{"compound": "MgO", "space_group": "Fm-3m", "system": "(001) surface, 8.4 Å film", "method": "PW91", "calculated bandgap energy [eV]": 3.50, "measured": "bulk MgO (Fm-3m): band gap = 7.8 eV"}